crystal & space group & functional & result & expt. \\
\hline
rhodium bismuth telluride Rh$_{3}$Bi$_{2}$Te$_{2}$ & P2$_{1}$/c, monoclinic & r2SCAN & nearest neighbours (Rh–Te) 2.59 Å; nearest neighbours (Rh–Bi) 2.75 Å & - \\
Ba-Y-In compound BaYIn & P4/nmm, tetragonal & r2SCAN & volume 37.8 Å³/atom & - \\
zirconium titanium gallium carbide Zr$_{2}$Ti$_{2}$GaC$_{3}$ & P6$_{3}$/mmc, hexagonal & r2SCAN & interband ε2 (3 eV) 12; interband ε2 (5 eV) 11 & - \\
bismuth zirconium selenide BiZr$_{2}$Se$_{6}$ & C2/m, monoclinic & r²SCAN+rVV10 & permittivity at 633 nm (ε1) 15; permittivity at 633 nm (ε2) 11 & - \\
potassium neptunium plutonium selenide K$_{2}$NpPuSe$_{4}$ & P2/m, monoclinic & r²SCAN+rVV10 shifted to the HSE06 gap & theoretical onset above band gap 0.23 eV; onset of direct absorption at 10 per μm 2.03 eV; direct absorption at 589 nm 16 per μm; efficiency of an ideal solar cell 0.5 μm thick by direct absorption 24.6 % & - \\
Ti-Bi compound Ti$_{3}$Bi & Cmcm, orthorhombic & r2SCAN & energy of formation -0.16 eV/atom & - \\
NaLiPu2Br8 & P2/m & r²SCAN+rVV10 shifted to the HSE06 gap & refractive index at long wavelengths 1.78; electronic permittivity 3.18; refractive index at 589 nm 1.81; birefringence at long wavelengths 0.074; birefringence at 589 nm 0.081; Abbe number 38 & - \\
AgMn7O12 & Im-3 & r²SCAN+U & unscreened plasma energy of free electrons 2.66 eV; sunlight absorbed by an opaque piece 73 %; daylight through a 10 nm film 68 %; mean interband ε2 from 800 to 2500 nm 4.7 & - \\
Ti-Nb-Mo compound Ti$_{2}$Nb$_{6}$Mo & P-1, triclinic & r2SCAN & elastic constant (C44) 37.7 GPa; elastic constant (C55) 47.6 GPa; elastic constant (C66) 51.1 GPa; elastic constant (C14) 5.6 GPa; elastic constant (C15) 6.1 GPa; elastic constant (C16) 3.4 GPa & - \\
Cr-Ga compound Cr$_{3}$Ga & Pm-3n, cubic & r2SCAN & energy of formation -0.01 eV/atom & formation enthalpy -47.2 kJ/mol (powder, 298 K, direct synthesis calorimetry) \\
sodium thallium tungsten fluoride NaTl$_{2}$WF$_{6}$ & C2/m, monoclinic & r²SCAN+U & electrons per atom (filled shells, F 2p) 5.6; band centre from the valence band top (filled shells, F 2p) -4.97 eV & - \\
manganese hafnium telluride MnHfTe$_{4}$ & P2/m, monoclinic & r²SCAN+rVV10 & bulk modulus 30 GPa & - \\
sodium manganese chromium selenide Na$_{3}$Mn$_{2}$CrSe$_{6}$ & C2/m, monoclinic & r2SCAN & states at the Fermi level 0.32 per eV per atom & - \\
Fe$_{2}$Co$_{2}$Ni$_{2}$GaAl & P-4m2, tetragonal & r2SCAN & unscreened plasma energy of free electrons 6.64 eV; lowest plasmon 16.75 eV; plasmonic quality −ε1/ε2 at 633 nm 0.09; sunlight absorbed by an opaque piece 39 %; daylight through a 10 nm film 24 %; width of hyperbolic range 0.00 eV & - \\
radium strontium selenide RaSr$_{4}$Se$_{5}$ & C2/m, monoclinic & r²SCAN+rVV10 & mean electron mass 0.41 m_e & - \\
TiSiTe & P4/nmm & HSE06 & theoretical band gap 0.00 eV & - \\